PBEsol predicts that the (100) face of In2PtRhBa (space group P4/nmm) (4.6 Å film) has an electronic density of states near the Fermi level (within about 0.2 eV) of 0.598 states/eV per atom.
PBEsol predicts that the (100) face of CdPb4S3Se2 (space group I4mm) (4.2 Å film) has an ionization potential of 5.11 eV.
rev-vdW-DF2 gives a Sb-for-Ta substitution (Sb_Ta) (13-fold site) in Ta2Se (space group P4/nmm) (25% Sb) (remark: doubtful: the average over energy may be far from the value at the Fermi level itself, and can even change the other way) an electronic density of states near the Fermi level (within about 0.4 eV) of 0.572 states/eV per atom.
PBEsol predicts that L12 TiAl3 (space group Pm-3m) has an atomic volume of 15.4 Å^3/atom.
PBEsol gives a neutral Hg vacancy (site 1 of 3) in Cd4Hg3ZnS8 (space group Pm) (32-atom cell) a calculated largest energy gap near the Fermi level of 0.699 eV and a calculated energy gap between occupied and unoccupied states of 0.000 eV.
LDA predicts that a two-dimensional (2D) nanosheet of PdGeSe4 has an ionization potential of 5.75 eV.
r2SCAN-L gives a (10-11)-oriented film of SrO (about 15 Å thick, with Se for the outermost O) a calculated minimum direct band gap of 1.033 eV.
PBEsol gives the (11-20) face of AuPd2Pt (space group R-3m) (11.1 Å film) an electron work function of 5.07 eV.
r2SCAN gives a neutral Al interstitial (Al_i) in AlBP2 (space group Pmn21) (32-atom cell, from the pure elements) an E_form of 1.97 eV.
PBEsol gives Ga4V8B3C (space group R3m) an electronic density of states near the Fermi level (within about 0.4 eV) of 0.498 states/eV per atom and a mixing energy relative to V2GaC and V2GaB in the R3m structure of -7.716 meV atom⁻¹.
r2SCAN predicts that the (010) face of Pd5Pt2Fe2 (space group C2/m) (7.6 Å film) has a specific surface energy of 1.94 J/m².
LDA gives the (010) face of Cu4Au (space group Immm) (3.5 Å film) (remark: doubtful) an electronic density of states near the Fermi level (within about 0.2 eV) of 0.290 states/eV per atom.
HLE17 gives rhombohedral AlLaO3 a calculated largest energy gap near the Fermi level of 2.672 eV and a calculated energy gap between occupied and unoccupied states of 2.672 eV. Measurements on it find a band gap of 5.6 eV (single crystal, optical measurement).
r2SCAN gives Hf2RuAl3 (space group P63/mmc) an E_f of -0.66 eV atom⁻¹.
rVV10 predicts that a sheet of H3OBr (space group R3m) (3 layers) has a conduction-band effective mass of 0.45 m_0.
HSE06 gives WBa2O5 (space group Pnma) a calculated largest energy gap near the Fermi level of 4.310 eV and a calculated energy gap between occupied and unoccupied states of 4.310 eV. When WBa2O5 (Pnma) is measured, the band gap is 3.9 eV (powder, UV-vis diffuse reflectance).
HSE06 gives the (110) face of Zn5PdPt4 (space group P4/mmm) (8.0 Å film) an electron work function of 4.50 eV.
r2SCAN gives a Cu-for-In substitution (Cu_In) in rock-salt InAs (space group Fm-3m) (1 in 16) a lattice constant a of 5.652 angstrom, an average distance from the impurity site to the 6 nearest atoms of 2.617 angstrom and a relative variation of the volume per atom of -1.786 %.
PBEsol gives a neutral Al vacancy (V_Al) (site 1 of 6) in Al6Ni3NbTa2 (space group Cm) (36-atom cell) an electronic density of states near the Fermi level (within about 0.4 eV) of 0.678 states/eV per atom.
r2SCAN gives the (100) surface of Si2C (space group I-4m2) (9.7 Å film) a specific surface energy of 1.48 J/m².
rev-vdW-DF2 gives HfSn2S2Te4 (space group Cm) an E_f of -0.52 eV atom⁻¹.
PBEsol predicts that CaSrSi (space group F-43m) (remark: without LO-TO splitting) has a highest Γ-point phonon frequency of 200 1/cm.
SCAN+rVV10 predicts that a neutral Ag interstitial in Au3Ag (space group Cmmm) (32-atom cell) has an electronic density of states near the Fermi level (within about 0.4 eV) of 0.255 states/eV per atom.
HSE06 predicts that the (0001) surface of RuIr3 (space group P63/mmc) (10.9 Å film) has a calculated band gap of 0.00 eV.
AM05 predicts that Mg2CaBaP2H2 (space group Imma) has a hole conductivity effective mass (directional harmonic mean) of 0.963 m_0.
r2SCAN gives a neutral Pt vacancy (V_Pt) (site 2 of 3) in Ga4Pt5Ba2 (space group Fmmm) (33-atom cell) an electronic density of states near the Fermi level (within about 0.4 eV) of 0.395 states/eV per atom.
PBEsol+D3(BJ) predicts that InMgLiO3 (space group Imm2) has a conduction-band effective mass of 0.30 m_0.
PBEsol predicts that a neutral Ge vacancy (V_Ge) (next to 4 Si) in Si2GeSn (space group Pmm2) (32-atom cell, from the pure elements) has an E_form of 2.87 eV.
r2SCAN predicts that a neutral Pd vacancy in PtPd (space group P-6m2) (36-atom cell, Pt-rich) has an E_form of 0.75 eV.
r2SCAN+D3(BJ) predicts that AsSb4P (space group Cm) has an atomic volume of 28.8 Å^3/atom.
r2SCAN gives the (100) face of Ba3SiCl2 (space group Immm) (7.0 Å film) a nearest-neighbor distance averaged over all atoms of 3.105 angstrom, a slab thickness d between the centres of the outermost atoms of 4.894 angstrom and a closest atom–atom distance of 2.477 angstrom.
r2SCAN+SOC gives CaAuMgZnGa (space group C2) an electronic density of states near the Fermi level (within about 0.4 eV) of 0.431 states/eV per atom and a mixing energy relative to CaAuZn2Ga and CaAuMg2Ga in the I4mm structure of -9.329 meV atom⁻¹.